Compound  Symmetry  System  Theory  Result  lab value
K2PbI4  C2/m  on the lattice of Rb2PbI4  HSE06 hybrid DFT  computed smallest direct gap 3.204 eV  -
c-BN  -  +1.2% uniaxial strain parallel to [001]  HSE06 hybrid DFT  computed smallest direct gap 10.53 eV; strain energy per atom 2.016 meV per atom; uniaxial tensile stress (negative in compression) 9.293 GPa  BN (hexagonal (layered), P63/mmc): smallest direct gap 6.42 eV (film, 300 K, photocurrent excitation spectroscopy)
Y2Sc2AlN5  R3m, rhombohedral  -1% uniaxial strain parallel to [1-100]  GW (G0W0@r2SCAN)  computed smallest direct gap 1.744 eV  -
Sr2K2AsPO8  Amm2, orthorhombic  -  r2SCAN+D3(BJ)  computed smallest direct gap 4.745 eV  -
ScGeNO2  Imma  -  HSE06 hybrid DFT  computed smallest direct gap 2.526 eV; reciprocal of the direction-averaged inverse hole effective mass 0.715 m_0  -
MgCd2Be2Te5  I-4m2, tetragonal  applied [001]–[110] shear of +3.38%  mBEEF  computed smallest direct gap 2.137 eV  -
Zn5S2SeTe2  Cm, monoclinic  under biaxial strain of +2% in the (001) plane  DD-r2SCANH+SOC  computed smallest direct gap 2.205 eV  -
rhombohedral Al4C3  R-3m  -0.75% biaxial strain in the (11-20) plane  SCAN+rVV10  computed smallest direct gap 2.285 eV  -
2H-SiC  P63mc  +2.4% uniaxial strain along [1-100], other dimensions held  GW (G0W0@HSE06)  computed smallest direct gap 5.243 eV  unstrained SiC (3C, F-43m): smallest direct gap 6.0 eV (298 K)
LuSc2InN4  Pmmm  -  HSE06 hybrid DFT  computed smallest direct gap 1.722 eV  -
PbTi2O5  Pmmn, orthorhombic  -  GW (G0W0@HSE06)  computed smallest direct gap 5.003 eV  -
calcite-type MgCO3  -  external pressure of 10 GPa  r2SCAN meta-GGA  computed smallest direct gap 6.279 eV  -
HgP2  Pna21, orthorhombic  +1.5% uniaxial strain parallel to [001]  DD-PBE0+SOC  computed smallest direct gap 1.739 eV  -
YScO4  Cm, monoclinic  under biaxial strain of +2% in the (010) plane  DFT-LDA  computed smallest direct gap 3.290 eV  -
BeH2  I-42d, tetragonal  -1.2% uniaxial strain parallel to [100]  GW (G0W0@HSE06)  computed smallest direct gap 9.032 eV  -
CsI2  C2/m, monoclinic  under biaxial strain of +1% in the (100) plane  DD-r2SCANH  computed smallest direct gap 3.297 eV  -